DFT results

* YSc4Al2N7 (yttrium scandium aluminum nitride) in I4mm: DFT (PBE) volume 11 Å³ per atom
* CSi7 in Pmm2: HSE06 hybrid DFT calculated band gap 0.0 eV
* ZrTi2TaSi8 (zirconium titanium tantalum silicide) in C222: PET-OMat-S (machine-learned potential) volume 15 Å³ per atom
* BaNi2Mn2O8 (barium nickel manganese oxide) in R-3: r2SCAN meta-GGA largest spin moment on one atom 1.630 μB
* WB4 (tungsten boride) in Immm: PET-OMat-S (machine-learned potential) volume 9 Å³ per atom; vs expt.: WB4 (P63/mmc): volume = 7.42 Å³/atom (diffraction)
* Ga6TeS2Se3 in P321, -1.2% biaxial strain in the (0001) plane: PBE+D3(BJ) energy relative to the unstrained cell 2.747 meV/atom, mean in-plane stress, positive in tension -1.413 GPa
* ZrNbN2 (zirconium niobium nitride) in I41/amd: DFT-LDA lattice constant a 4.445 Å, lattice constant c 8.871 Å, density 8.039 g/cm³, mean distance to the nearest neighbour 2.207 Å, shortest distance from Nb to its first shell of neighbours 2.202 Å, longest distance from Nb to its first shell of neighbours 2.223 Å
* CoCd5O6 (cobalt cadmium oxide) in P3m1: DFT (PBEsol) magnetic moment 0.3 μB per atom
* LiCr2InF8 (lithium chromium indium fluoride) in I422: LDA+U largest spin moment on one atom 3.772 μB
* Al2PAs in P-4m2, P-4m2 ordered phase, 67% dissimilar pairs: r²SCAN+D3(BJ) calculated band gap 1.6 eV
* HfTi3O8 (hafnium titanium oxide) in C222: DFT (PBEsol) lattice constant a 5.412 Å, lattice constant b 9.852 Å, lattice constant c 5.419 Å, density 5.173 g/cm³, mean distance to the nearest neighbour 1.941 Å, shortest distance from O to its first shell of neighbours 1.912 Å
* cubic Laves phase YCo2: CHGNet 0.3.0 (machine-learned potential) (remark: without LO-TO splitting) highest zone-center phonon 136 cm⁻¹